Calculated properties

According to GW (G0W0@PBEsol), orthorhombic BC$_2$N (space group P222$_1$) has a computed band gap of 3.53 eV. When BC2N (phase not stated) is measured, the band gap is 2.0 eV.
According to DFT-PBEsol, rhombohedral ordered Ga$_{0.6}$Al$_{0.4}$As (space group R3m) has a computed band gap of 0.80 eV. Experimentally, Ga0.6Al0.4As (alloy, F-43m) has a band gap of 1.92 eV (film, 296 K, band-edge photoluminescence peak energy, composition by AES).
According to DFT-PBE, orthorhombic Zr$_2$TiVC$_4$ (space group Pmmm) (+1% uniaxial strain along [100]) has a computed band gap of 0.00 eV.
At the MS2 level, orthorhombic VSnS$_4$ (space group Cmmm) shows a computed band gap of 0.00 eV.
At the HSE06@PBE level, ordered In0.25Ga0.25Al0.5P (space group Cm) shows a computed band gap of 2.07 eV.
At the DFT-HSE06 level, trigonal ordered Sc$_{0.25}$In$_{0.75}$N (space group P3m1) (+0.8% biaxial strain in the (0001) plane) shows a computed band gap of 1.58 eV.
According to HSE06@PBE, rhombohedral InGaO$_3$ (space group R3c) (+1.5% biaxial strain in the (11-20) plane) has a computed band gap of 2.79 eV. Measurements on unstrained InGaO3 (β-Ga2O3 type, C2/m) find a band gap of 3.3 eV (approximate).
According to DFT (LDA), orthorhombic ordered TlCl$_{0.5}$I$_{0.5}$ (space group Amm2) has a computed band gap of 1.29 eV.
According to DFT-r2SCAN, chalcopyrite CuInSe$_2$ (remark: doubtful: the gap is so narrow that the bands may be crossed or inverted) has a computed band gap of 0.04 eV. When it is measured, the band gap is 1.0 eV (chalcopyrite, 298 K).
At the DFT-PBEsol level, Ca2LaRuO6 (space group R-3) shows a computed band gap of 0.35 eV.
At the HSE06@PBE level, hexagonal C$_3$Sn$_3$N$_8$ (space group P$\bar{6}$) (at 10 GPa) shows a computed band gap of 1.43 eV.
According to DFT-PBEsol, SnGeSi2O8 (space group C2) (+3% biaxial strain in the (001) plane, other dimensions held) has a computed band gap of 3.24 eV.
According to DFT-PBEsol, indium gallium aluminum nitride (InGaAl4N6) (space group P3m1) (at 5 GPa) has a computed band gap of 1.46 eV.
At the HSE06@PBE level, monoclinic LiBO$_2$ (space group P2$_1$/c) (-0.75% uniaxial strain along [001]) shows a computed band gap of 7.51 eV. Experiment gives unstrained LiBO2 (P21/c) an optical gap of 7.56 eV (vacuum-UV transmission cutoff).
At the GW (G0W0@LDA) level, galena (PbS) (space group Fm-3m) shows a computed band gap of 0.61 eV. In the lab, it shows a band gap of 0.42 eV (NaCl type).
According to revTPSS, a sheet of HfNBr (+3% biaxial strain in its plane) has a computed band gap of 1.86 eV.